Simulation summary

La2FeTiS6 in Fm-3m / MACE-MPA-0 (machine-learned potential) / volume: 20 Å³/atom
TiCrMoN3 in P3m1, at 6 GPa / PET-OMat-S (machine-learned potential) / volume: 9 Å³/atom
tetragonal Li$_{2}$SrTaNbO$_{7}$ in No. 123 / DFT (PBEsol) / volume: 12 Å³/atom
Bh-ordered CoPt, at 6 GPa / DFT (PBEsol) / volume: 13 Å³/atom; vs experimental value: CoPt (P4/mmm) at ambient pressure: volume = 13.34 Å³/atom (diffraction)
trigonal ordered IrNiGe$_{0.5}$Si$_{0.5}$ in No. 156 / DFT (PBE) / volume: 13 Å³/atom
tetragonal ordered Sn$_{0.5}$Ge$_{0.5}$Se in No. 123 / DFT (PBEsol) / volume: 24 Å³/atom
Sc2SeTe2 in R-3m / PBE+D3(BJ) / volume: 26 Å³/atom
rhombohedral Nb$_{4}$MoN$_{5}$ in No. 166 / SevenNet-l3i5 (machine-learned potential) / volume: 11 Å³/atom
orthorhombic SbB$_{3}$N$_{4}$ in No. 25 / rev-vdW-DF2 / volume: 13 Å³/atom
tetragonal ZrGeO$_{4}$ in No. 113 / DFT (PBEsol) / volume: 11 Å³/atom; vs experimental value: ZrGeO4 (I41/a): volume = 10.41 Å³/atom (diffraction)
tetragonal ordered Hf$_{0.75}$Ti$_{0.25}$S$_{2}$ in No. 121, at 3 GPa / CHGNet 0.3.0 (machine-learned potential) / volume: 19 Å³/atom
trigonal TiTa$_{2}$V$_{5}$C$_{4}$ in No. 156, -1.5% biaxial strain in the (0001) plane / DFT (PBE) / volume: 12 Å³/atom
monoclinic ordered Mg$_{0.125}$Cd$_{0.375}$Zn$_{0.5}$O in No. 6, +1.5% uniaxial strain along [001] / MACE-MPA-0 (machine-learned potential) / volume: 14 Å³/atom
cubic NaBaHfBiO$_{6}$ in No. 216, -1.5% uniaxial strain along [110] / CHGNet 0.3.0 (machine-learned potential) / volume: 15 Å³/atom
Mo in Im-3m, +1.2% uniaxial strain along [111] / DFT (PBEsol) / volume: 15 Å³/atom; vs experimental value: unstrained Mo (Im-3m): volume = 15.58 Å³/atom (diffraction)
orthorhombic ordered Hf$_{0.5}$Ti$_{0.5}$Ge in No. 65, -1.5% uniaxial strain along [010] / vdW-DF-C09 / volume: 17 Å³/atom